First-principles data

trigonal Ag₂AuSn [P3m1, #156] was studied in vdW-DF-cx, where its density of states within about 0.2 eV of the Fermi energy equals 0.293 states/eV per atom and its average electron speed at the Fermi level equals 11.62 10⁵ m/s. Within WC, tetragonal Bi₂CuO₄ [I4/mmm, #139] (remark: doubtful) is found to have a density of states within about 0.2 eV of the Fermi energy of 0.209 states/eV per atom. Within HSE06@PBE, rhombohedral BaAl₂B₂O₇ [R32, #155] (ε_biax = -3% in the (0001) plane) is found to have a calculated band-gap energy of 6.4 eV. Measurements on unstrained BaAl2B2O7 (R32) find an optical gap of 6.19 eV. orthorhombic Ho₃Co₃Ga [Cmcm, #63] was studied in DFT (PBE), where its atomic volume equals 18 Å^3/atom. Within DFT (PBEsol), tetragonal Y₂ScAlO₆ [P4/mmm, #123] is found to have an enthalpy of formation of -3.2 eV per atom. A two-dimensional structure of ordered W₀.₅Mo₀.₅Te₂ was studied in DFT (PBE), where its enthalpy of formation equals -0.2 eV per atom. hexagonal ZrMn₆Sn₆ [P6/mmm, #191] was studied in DFT (PBE), where its a-axis lattice constant equals 5.400 Å and its c equals 8.954 Å. Experimentally, ZrMn6Sn6 (P6/mmm) has a = 5.462, c = 8.992 Å (300 K, neutron powder diffraction). Within DFT (PBEsol), rhombohedral ordered Sn₀.₅Ge₀.₅Te [R-3m, #166] (ε_biax = +3.6% in the (0001) plane) is found to have an a-axis lattice constant of 4.462 Å, a c of 20.40 Å, a ρ of 6.322 g/cm3, a mean nearest-neighbor separation of 3.054 Å, a min. Sn–1NN distance of 3.154 Å and a maximum distance from Sn to its first-shell neighbors of 3.156 Å. TiS [P63/mmc] (-0.8% uniaxial strain along [0001]) was studied in DFT (PBEsol), where its a-axis lattice constant equals 3.217 Å, its c equals 6.364 Å, its ρ equals 4.653 g/cm3, its mean nearest-neighbor separation equals 2.446 Å, its min. S–1NN distance equals 2.446 Å and its maximum distance from S to its first-shell neighbors equals 2.446 Å. In the lab, unstrained TiS (NiAs type, P63/mmc) shows a = 3.28, c = 6.421 Å. In the lab, unstrained TiS (P63/mmc) shows a density of 4.46 g/cm³. Within DFT-LDA, tetragonal CaMgHf₂P₄ [P4/mmm, #123] is found to have an atomic volume of 18 Å^3/atom. Within DFT (PBEsol), orthorhombic BaSrSnTiO₆ [Pmm2, #25] is found to have a ρ of 6.199 g/cm3, a mean nearest-neighbor separation of 2.109 Å, an a-axis lattice constant of 5.650 Å, a lattice parameter b of 5.672 Å, a c of 4.075 Å and a Sn-site bond length averaged over the 6 nearest neighbours of 2.050 Å. cubic Ba₂ZrSnO₆ [Fm-3m, #225] (at p = 5 GPa) was studied in DFT (PBE), where its one-third of the trace of the high-frequency dielectric tensor equals 4.646, its mean long-wavelength refractive index equals 2.155 and its optical birefringence (extraordinary minus ordinary) equals 0.000. Within DFT (PBEsol), rhombohedral MgZnSn₂O₆ [R3, #146] is found to have a calculated band-gap energy of 2.0 eV. double perovskite Sr2NiTeO6 [C2/m] was studied in DFT (PBEsol), where its enthalpy of formation equals -1.9 eV per atom. Within PET-OMat-S (machine-learned potential), monoclinic TiRuNi₂Si₈ [P2/m, #10] is found to have an enthalpy of formation of -0.3 eV per atom. Cu3In2AlO6 [C2/m] (+3% uniaxial strain along [001]) was studied in DFT (PBE), where its electron band mass equals 0.50 mₑ. rhombohedral MgCdZn₃Se₅ [R3m, #160] was studied in DFT (PBEsol), where its electron band mass equals 0.10 mₑ. Within DFT (PBE), monoclinic WMo₇Ir₅Pt₃ [Pm, #6] (uniaxially strained by +1% along [001]) is found to have a calculated band-gap energy of 0.0 eV. Within r2SCAN+D3(BJ), tetragonal LaAuTi₂O₆ [P4/mmm, #123] is found to have an atomic volume of 12 Å^3/atom. GeSi7 [P-43m] was studied in DFT (PBE), where its atomic volume equals 21 Å^3/atom. orthorhombic NbWMo₂Se₈ [Pmm2, #25] (ε_biax = -1.5% in the (010) plane) was studied in DFT-LDA (remark: doubtful), where its density of states within about 0.4 eV of the Fermi energy equals 0.300 states/eV per atom. Within SCAN, B2 HfPd is found to have an atomic volume of 18 Å^3/atom. Within r2SCAN meta-GGA, CdCo2B2O7 [R3c] is found to have a largest on-site spin moment of 2.960 Bohr magnetons. monoclinic Mn₂OS [P2₁/m, #11] (-2.4% (100) biaxial strain, out-of-plane dimension fixed) was studied in DFT (PBEsol), where its magnetic moment per atom equals 0.0 μB per atom.